Calculated properties

Formula & Symmetry & Case & Functional & Remark & Result & observed \\
\hline
Ca1 S1 Se1 Sr1 & R3m, No. 160 & neutral Se-site vacancy, 28-atom cell & LDA & - & calculated largest gap near EF 1.817 eV; calculated occupied-unoccupied gap 0.000 eV & - \\
Al1 In1 P1 Sb1 & Cm, No. 8 & - & HSE06 & - & calculated largest gap near EF 0.663 eV; calculated occupied-unoccupied gap 0.663 eV & - \\
Cd1 Hg1 Se3 Zn1 & P1, No. 1 & Ga incorporated on the Hg sublattice (site 2 of 2), 1 in 4 & HSE06 & - & calculated largest gap near EF 0.818 eV; calculated occupied-unoccupied gap 0.000 eV & - \\
stannite Ag2CdGeSe4 & I-42m, No. 121 & Zn incorporated on the Ag sublattice, 1 in 8 & HSE06 & - & calculated largest gap near EF 0.685 eV; calculated occupied-unoccupied gap 0.000 eV & - \\
Br5 Cs2 I1 Zr1 & I4mm, No. 107 & Rb incorporated on the Cs sublattice, 1 in 8 & r2SCAN & - & calculated largest gap near EF 2.636 eV; calculated occupied-unoccupied gap 2.636 eV & - \\
Cd3 Te7 Zn4 & P1, No. 1 & - & DD-r²SCANH & - & calculated largest gap near EF 2.002 eV; calculated occupied-unoccupied gap 2.002 eV & - \\
Fr1 Hg1 Li1 S2 & I-4m2, No. 119 & In incorporated on the Hg sublattice, 20% In & r2SCAN & - & calculated largest gap near EF 1.497 eV; calculated occupied-unoccupied gap 0.000 eV & - \\
MgAl4O7 & C2/c & neutral Mg interstitial, 48-atom cell & LDA & - & calculated largest gap near EF 2.978 eV; calculated occupied-unoccupied gap 1.327 eV & - \\
ordered LiCl0.5Br0.5 & I-42d, No. 122 & S incorporated on the Cl sublattice, 1 in 8 & HSE06 & - & calculated largest gap near EF 4.739 eV; calculated occupied-unoccupied gap 0.000 eV; net spin magnetic moment per cell 1 μB; highest spin magnetic moment among all atomic sites 0.508 μB & - \\
ordered CdS0.5Se0.5 & P3m1, No. 156 & - & PBE0@PBE & - & calculated largest gap near EF 2.253 eV; calculated occupied-unoccupied gap 2.253 eV & - \\
Ba2 Bi2 Mg1 & Cmc21, No. 36 & As incorporated on the Bi sublattice (8-fold site), 1 in 12 & HSE06 & - & calculated largest gap near EF 1.010 eV; calculated occupied-unoccupied gap 1.010 eV & - \\
ilmenite ZnSnO3 & - & - & r2SCAN & - & calculated largest gap near EF 2.204 eV; calculated occupied-unoccupied gap 2.204 eV & optical gap = 3.7 eV (at an unstated temperature, by optical absorption) \\
Bi1 Br1 S1 & P21/m, No. 11 & neutral S-site vacancy, 24-atom cell & HSE06+D3(BJ) & - & calculated largest gap near EF 1.803 eV; calculated occupied-unoccupied gap 1.803 eV & undoped Bi1 Br1 S1 (Pnma): band gap = 1.95 eV (experimental value quoted from Springer Materials) \\
rhombohedral LaAlO3 & R-3c & Bi substituting for Al, 1 in 8 & RS-DDH & - & calculated largest gap near EF 4.758 eV; calculated occupied-unoccupied gap 4.758 eV & undoped LaAlO3 (R-3c): band gap = 5.6 eV (single crystal, optical measurement) \\
wurtzite GaAs & - & Hg incorporated on the Ga sublattice, 1 in 18 & HSE06 & - & calculated largest gap near EF 1.038 eV; calculated occupied-unoccupied gap 0.000 eV & undoped GaAs (phase not stated): band gap = 1.4 eV (cesiated surface) \\
Br6 In1 Tl2 Y1 & R3, No. 146 & Cd incorporated on the In sublattice, 1 in 4 & PBEsol & doubtful: the moment doesn't fit the electron count, so bands are partly filled on this k-mesh & calculated largest gap near EF 1.076 eV; calculated occupied-unoccupied gap 0.000 eV & - \\